Calculations on Sn2Te3 [R-3m, no. 166] with HSE06+D3 yield a volume of 29.4 Å³/atom.
Calculations on GeNbSc [I4/mmm, no. 139] with DFT-r2SCAN yield a volume of 18.9 Å³/atom.
Calculations on Ca3ZnNi4(SO4)8 [C2/m] with r2SCAN+U yield a volume of 11.8 Å³/atom.
Calculations on MnSbSe4 [P2/m, no. 10] with r2SCAN+rVV10 yield a volume of 23.7 Å³/atom.
With r2SCAN+rVV10, we obtain for ISb2Te [R-3m, no. 166] a volume of 35.2 Å³/atom.
With r2SCAN+D4, we obtain for HfGe2F8 [C2/m] a volume of 15.4 Å³/atom.
With DFT-r2SCAN, we obtain for N2ScTi2 [Immm, no. 71] a volume of 12.3 Å³/atom.
Calculations on Zr27Ti9BN36 [Cm] (no spin) with DFT-r2SCAN yield a volume of 11.5 Å³/atom.
Calculations on Ho2AuZn16 [R3m] with DFT-r2SCAN yield a volume of 15.5 Å³/atom.
Calculations on Heusler ScCu2Ga [Fm-3m] with DFT-PBEsol yield a volume of 14.2 Å³/atom. Experimentally, ScCu2Ga (Fm-3m) has a volume of 14.59 Å³/atom (diffraction).
With DFT-r2SCAN, we obtain for LiN3Zr2 [Cmcm, no. 63] a volume of 13.8 Å³/atom.
With r2SCAN+rVV10, we obtain for TlIn9Sn2 [P6/mmm] a volume of 26.5 Å³/atom.